Simulation summary

At the DFT-PBE level, InGaAl4N6 (space group Cm, monoclinic) shows a computed band gap of 2.30 eV. According to DFT (LDA), the (111) surface plane of antifluorite K2S (4.3 Å thick film) has a computed band gap of 2.40 eV. At the PBE0@PBE level, BiSbSTe2 (space group Pm, monoclinic) shows a computed band gap of 1.10 eV. At the DFT (LDA) level, the (001) surface plane of FeB-type MnB (6.2 Å thick film) shows a computed band gap of 0.00 eV. Experimentally, bulk MnB (Pnma) has a band gap of 0 eV (a metal, no gap). At the HSE06@PBE level, the (0001) surface plane of α-Ga2O3 (space group R-3c, rhombohedral) (6.8 Å thick film) shows a computed band gap of 4.52 eV. In the lab, bulk Ga2O3 (α, corundum, R-3c) shows a band gap of 5.1 eV. According to HSE06@PBE, InGaPAs (space group P3m1) has a computed band gap of 0.74 eV. At the AM05 level, Pb2RuTaO6 (space group P4/mmm, tetragonal) shows a computed band gap of 0.00 eV. At the DFT-PBE level, the (110) surface of ZrCoBi (space group F-43m) (8.8 Å film) shows a computed band gap of 0.24 eV. At the MS2 level, AlI3O9 (space group P63, hexagonal) shows a computed band gap of 3.55 eV. According to HSE06@PBE, a sheet of ordered WSe1.5Te0.5 (space group C2/m, monoclinic) (2-layer slab) has a computed band gap of 1.67 eV. According to DFT-PBEsol, the (11-20) surface plane of MgHgSeTe (space group P3m1, trigonal) (6.7 Å thick film) has a computed band gap of 1.53 eV. According to DFT-r2SCAN, a (111) film of CeSn3 (thickness ≈ 8 Å, La substituted for the outermost Ce) has a computed band gap of 0.00 eV. At the r2SCAN+rVV10 level, a sheet of rhombohedral WS2 (2-layer slab) shows a computed band gap of 1.49 eV. As measured, WS2 (R3m) has an optical gap of 2.02 eV (film, 1 layer, photoluminescence band centre). According to rev-vdW-DF2, ZrTi2N3 (space group P-3m1, trigonal) has a computed band gap of 0.00 eV. According to PBE+rVV10L, the (001) surface plane of FeSi-type RuGe (9.8 Å thick film) has a computed band gap of 0.00 eV. In experiments on bulk RuGe (B20 cubic, P213), the band gap is 0.15 eV (ceramic, electrical resistivity). At the DFT-PBE level, the (11-20) surface plane of WC-type WN (14.4 Å thick film) shows a computed band gap of 0.00 eV. At the PBE+D3(BJ) level, FeS (space group P4/nmm, tetragonal) shows a computed band gap of 0.00 eV. Measurements on FeS (P-62c) find a band gap of 0.1 eV (p-type). At the optB88-vdW level, WMo2S6 (space group Cm, monoclinic) shows a computed band gap of 0.82 eV. According to DFT-r2SCAN, the (010) surface plane of HfZr2N3 (space group C2/m, monoclinic) (14.4 Å thick film) has a computed band gap of 0.00 eV. According to DFT-PBEsol, the (111) surface plane of IrSn2 (space group Fm-3m, cubic) (14.7 Å thick film) has a computed band gap of 0.00 eV. When bulk IrSn2 (Fm-3m) is measured, the band gap is 0 eV (a metal, no gap). According to DFT-r2SCAN, the (11-20) surface plane of B2NP (space group P3m1, trigonal) (8.7 Å thick film) has a computed band gap of 1.12 eV. According to AM05, the (100) surface plane of NbMo (space group Cmmm, orthorhombic) (9.6 Å thick film) has a computed band gap of 0.00 eV. According to DFT-PBEsol, ordered ZnS0.5Se0.5 (space group R3m, rhombohedral) has a computed band gap of 1.43 eV. According to revPBE, the (111) surface plane of L12 MnPt3 (4.5 Å thick film) has a computed band gap of 0.00 eV. At the DFT (LDA) level, a (001) film of TiO2 (thickness ≈ 14 Å, Se substituted for the outermost O) shows a computed band gap of 1.49 eV. According to DFT-PBE, the (11-20) surface plane of Pb3CdTe4 (space group R-3m, rhombohedral) (4.5 Å thick film) has a computed band gap of 1.07 eV. According to HSE06@PBE, the (001) surface plane of GeSi2 (space group C2/m, monoclinic) (H-terminated 11.5 Å slab) has a computed band gap of 1.60 eV. At the DFT-PBEsol level, the (110) surface plane of body-centered cubic Nb (11.7 Å thick film) shows a computed band gap of 0.00 eV. As measured, bulk Nb (Im-3m) has a band gap of 0 eV (a metal, no gap). According to DFT-r2SCAN, the (11-20) surface plane of NaBiF4 (space group R-3m, rhombohedral) (6.0 Å thick film) has a computed band gap of 4.19 eV. According to r2SCAN+rVV10, YScInN3 (space group Imm2, orthorhombic) has a computed band gap of 1.59 eV. At the DFT-HSE06 level, the (11-20) surface plane of Al3P2As (space group P3m1, trigonal) (5.9 Å thick film) shows a computed band gap of 0.98 eV. According to DFT-PBE, the (010) surface plane of SrZn2Si2 (space group Imm2, orthorhombic) (6.6 Å thick film) has a computed band gap of 0.00 eV.